First-principles data

Mg-Y-Lu-In compound Mg2YLu2In [P3m1] / r2SCAN / atomic volume: 25.7 A^3/atom
D022 Ni3Ta [I4/mmm] / EAM (force field) / atomic volume: 11.9 A^3/atom; vs measured: volume = 12.26 Å³/atom (diffraction)
Cs6B2SO5 [Pm] / r2SCAN+D3(BJ) / atomic volume: 32.1 A^3/atom
Zr-Ni compound ZrNi5 [Cmmm] / PET-OMat-S (machine-learned potential) / atomic volume: 12.3 A^3/atom
MgSn2O3 [Pmm2] / PBEsol / atomic volume: 17.6 A^3/atom
SrLaIr4 [F-43m] / r2SCAN-L / atomic volume: 19.4 A^3/atom
Ti-Al-Cu compound Ti2AlCu [P4/mmm] / PBEsol / atomic volume: 14.6 A^3/atom
chalcopyrite ZnSnAs2 [I-42d], +1% biaxial strain in the (001) plane / LDA / atomic volume: 24.5 A^3/atom; vs measured: unstrained ZnSnAs2 (I-42d): volume = 25.04 Å³/atom (diffraction)